Cd<sub>5</sub>Cu intermetallic (P4/mmm) was studied in WC, where its DOS near E<sub>F</sub> (about ±0.2 eV) equals 0.379 states/eV per atom.
Within DFT-LDA, TaAuAl intermetallic (P-62m) is found to have a DOS near E<sub>F</sub> (about ±0.2 eV) of 0.674 states/eV per atom.
Within DFT (PBEsol), Sc<sub>4</sub>La intermetallic (I4/m) is found to have a DOS near E<sub>F</sub> (about ±0.2 eV) of 1.704 states/eV per atom, a Voigt–Reuss–Hill shear modulus of 21.71 GPa, a Hill-averaged Young's modulus of 56.55 GPa, a C11 of 72.31 GPa, a C12 of 30.99 GPa and a C13 of 41.03 GPa.
Within rev-vdW-DF2, NiPt intermetallic (R-3m) ((10-10) biaxial strain, ε = +1.5%) is found to have a DOS near E<sub>F</sub> (about ±0.2 eV) of 1.541 states/eV per atom, a mean magnitude of the group velocity on the Fermi surface of 3.187 10⁵ m/s, a spin polarisation in the vicinity of the Fermi level of -65.66 % and a max. atomic spin moment m<sub>s</sub> of 0.760 Bohr magnetons. As measured, unstrained Ni0.5Pt0.5 (alloy, Fm-3m) has an ordered moment of 0.28 μB (for Ni, magnetic diffuse neutron scattering).